Task: estimate the HISS result for tetragonal Pt₄Pd₄Bi (100) (I4/mmm, No. 139) (slab thickness = 8.5 Å).
Answer: vacuum work function 4.90 eV

Task: estimate the N12 result for trigonal TiNbNi₂Zn₂ (101̄0) (P3̄m1, No. 164) (slab thickness = 14.7 Å).
Answer: vacuum work function 4.42 eV

Task: estimate the DFT-PBEsol result for tetragonal Ta₂NbRu₃ (110) (P4/mmm, No. 123) (slab thickness = 6.4 Å).
Answer: E_surf 2.59 J/m2

Q: What does DFT-HSE06 give for the (101) surface of Fe5Si (P4/mmm) (10.6 Å film) (remark: doubtful: it includes the strain energy of another functional's geometry)?
A: The E_surf is 1.89 J/m2.

Q: What does DFT-r2SCAN give for Nb substituting for Ti (site 3 of 4) in tetragonal Ti₄ZnGa₁₁ (P4mm, No. 99) (dopant: Nb, 25%)?
A: The length of lattice vector a is 3.834 Å, the cell length c is 16.74 Å, the average distance from the impurity site to the 12 nearest atoms is 2.784 Å and the relative change in volume per atom is 0.508 %.

Task: estimate the vdW-DF3-opt2 result for cubic RhNiZn₂ (110) (Fm3̄m, No. 225) (slab thickness = 8.2 Å).
Answer: E_surf 1.82 J/m2

Q: What does rVV10 give for a free-standing 2D crystal of monoclinic Ti₂SnPtSe₈ (C2/m, No. 12) (2 ML)?
A: The energy of cleavage is 0.42 J/m2.

Task: estimate the DFT-PBEsol result for tetragonal MnRh₅Cu₂ (I4/mmm, No. 139).
Answer: frequency of the lowest Γ-point optical mode (negative values denote imaginary frequencies) 129.3 1/cm

Q: What does r2SCAN+SOC give for monoclinic Ta₃V₂C₅ (100) (C2/m, No. 12) (slab thickness = 4.4 Å)?
A: The calculated band gap is 0.00 eV.

Task: estimate the AM05 result for Pb substituting for Al (next to 8 Al and 4 W) in W2RuAl5 (P4/mmm) (1 in 20).
Answer: DOS within ~0.4 eV of EF 0.647 states/eV per atom

Q: What does MACE-MPA-0 (machine-learned potential) give for Mg5InGa2 (C222)?
A: The atomic volume is 21.5 Å3/atom.

Task: estimate the DFT-r2SCAN result for Ga substituting for Fe (site 1 of 2) in orthorhombic triiron tetraoxide (Amm2, No. 38) (site fraction 1/18).
Answer: DOS within ~0.4 eV of EF 0.245 states/eV per atom, spin polarization near EF -19.20 %, total magnetic moment per cell 5 Bohr magnetons and largest single-site spin moment (m_max) 3.896 Bohr magnetons

Q: What does DFT-HSE06 give for monoclinic Pt₃Ag₂Cu₂ (C2/m, No. 12)?
A: The DOS within ~0.4 eV of EF is 0.333 states/eV per atom.

Q: What does MACE-MPA-0 (machine-learned potential) give for a neutral Sr-on-Zn antisite (4-fold site) in tetragonal Sr₂Zn₃SnGe₄ (P4̄m2, No. 115) (vs. pure elements, 30 atoms/cell)?
A: The formation energy is -0.30 eV.

Q: What does r2SCAN+rVV10 give for rhombohedral Ge₂Bi₂Te₅ (R3m, No. 160)?
A: The length of lattice vector a is 4.262 Å and the cell length c is 54.33 Å.

Q: What does DFT-PBEsol give for monoclinic La₂YGa₃N₆ (C2, No. 5)?
A: The formation energy is -1.03 eV atom⁻¹.

Q: What does DFT-PBEsol give for a (100) film of BaMnFeP2 (about 8 Å thick, with V for the outermost Mn)?
A: The calculated band gap is 0.00 eV.

Q: What does HSEsol+SOC give for Mo substituting for V in NbVP (P31m) (1 in 9)?
A: The DOS within ~0.4 eV of EF is 0.337 states/eV per atom.

Q: What does SCAN+rVV10 give for a neutral In monovacancy (site 5 of 7) in triclinic In₇GaSe₆S₂ (P1, No. 1) (vs. pure elements, 32 atoms/cell) (remark: doubtful: it includes the strain energy of another functional's geometry)?
A: The formation energy is 2.50 eV.

Q: What does r2SCAN+rVV10 give for rhombohedral Pb₃SnO₆ (112̄0) (R3̄, No. 148) (slab thickness = 11.9 Å) (remark: doubtful: it includes the strain energy of another functional's geometry)?
A: The E_surf is 1.10 J/m2.

Q: What does DFT-PBEsol give for a (110) thin film of YScAuAg (approximately 10 Å thick)?
A: The length of lattice vector a is 4.886 Å, the b is 6.983 Å, the average nearest-neighbor distance is 2.833 Å and the thickness between the outermost atoms is 7.557 Å.

Task: estimate the DFT-HSE06 result for a neutral Cs monovacancy in tetragonal Cs₂IrClBr₅ (I4mm, No. 107) (36-atom host supercell).
Answer: DOS within ~0.4 eV of EF 0.290 states/eV per atom, spin polarization near EF -65.87 %, total magnetic moment per cell 5 Bohr magnetons and largest single-site spin moment (m_max) 0.812 Bohr magnetons

Q: What does r2SCAN50 give for Mo substituting for Sb (5-fold site) in stibnite diantimony trisulfide (Pnma, No. 62) (site fraction 1/16)?
A: The calculated widest band gap in the vicinity of the Fermi level is 3.572 eV, the calculated ε(lowest unoccupied) − ε(highest occupied) is 3.572 eV, the total magnetic moment per cell is 3 Bohr magnetons and the largest single-site spin moment (m_max) is 2.211 Bohr magnetons.
Experiment gives undoped Sb2S3 (orthorhombic stibnite, Pnma) a band gap of 1.7 eV (single crystal, optical absorption).

Q: What does DFT (LDA) give for tetragonal SrCaCoMoO₆ (I4̄, No. 82)?
A: The magnetic moment per atom is 0.30 Bohr magnetons per atom.

Task: estimate the DFT-r2SCAN result for a neutral Ca vacancy (3-fold site) in Ca3Ir2B (C2/c) (24-atom cell).
Answer: average outward displacement of the defect's nearest neighbors 0.279 Å and largest atomic shift in the host crystal 1.050 Å

Q: What does DFT-PBEsol give for orthorhombic hafnium digermanide (110) (Cmcm, No. 63) (slab thickness = 7.3 Å)?
A: The DOS within ~0.2 eV of EF is 0.531 states/eV per atom.

Q: What does DFT-PBEsol give for orthorhombic Cu₂HgSiS₂Te₂ (Fmm2, No. 42)?
A: The calculated band gap is 0.00 eV.

Task: estimate the DFT-r2SCAN result for a neutral Rh-on-Ti antisite in tetragonal TiIrRhGa (I4̄m2, No. 119) (32-atom host supercell).
Answer: DOS within ~0.4 eV of EF 0.313 states/eV per atom

Q: What does HSE12s give for the (110) surface of LiCu2Si (Fm-3m) (4.0 Å film) (remark: doubtful)?
A: The DOS within ~0.2 eV of EF is 0.226 states/eV per atom.

Task: estimate the DFT (LDA) result for S substituting for Se (site 2 of 3) in monoclinic Ba₂GeSe₄ (P2₁/m, No. 11) (site fraction 1/16) (remark: doubtful: it includes the strain energy of another functional's geometry).
Answer: substitution energy -0.28 eV

Q: What does SCAN give for Mg2SeIBr (C2/m) (remark: doubtful)?
A: The harmonic average of the effective mass of holes over crystal directions is 0.633 m_0.

Q: What does DFT-PBEsol give for a neutral Mn monovacancy in tetragonal ZrMnRh₂ (P4/mmm, No. 123) (32-atom host supercell) (remark: not the ground state; doubtful: the result may have an error that comes from the set-up or the analysis)?
A: The largest single-site spin moment (m_max) is 3.816 Bohr magnetons.